Simulation summary

| formula | symmetry | system | functional | mean atomic volume [Å^3/atom] | expt. |
|---|---|---|---|---|---|
| Ba$_{2}$HfGeO$_{6}$ | P4/mmm | uniaxially strained by -2% along [100] | PET-OMat-S (machine-learned potential) | 13.6 | - |
| BaRu$_{2}$SbP | I4mm | - | PET-OMAD-S (machine-learned potential) | 21.5 | - |
| ordered Cd$_{0.5}$Zn$_{0.5}$Se$_{0.875}$Te$_{0.125}$ | P3m1 | - | BLYP | 28.4 | - |
| V$_{4}$Co | Fmmm | 12 GPa | DFT (r2SCAN) | 11.9 | - |
| HgInTeI | P3m1 | - | MACE-MPA-0+D3(BJ) (machine-learned potential) | 36.3 | - |
| ordered RbO$_{4}$I$_{0.5}$Br$_{0.5}$ | I-4m2 | 5 GPa | SG4 | 16.7 | - |
| LiLa$_{2}$AuO$_{2}$Se$_{2}$ | P-4m2 | - | DFT (PBEsol) | 18.6 | - |
| W$_{2}$B | I4/mcm | uniaxially strained by -2.25% along [001] | DFT (PBEsol) | 12.0 | unstrained W2B (I4/mcm): volume 12.26 Å³/atom (diffraction) |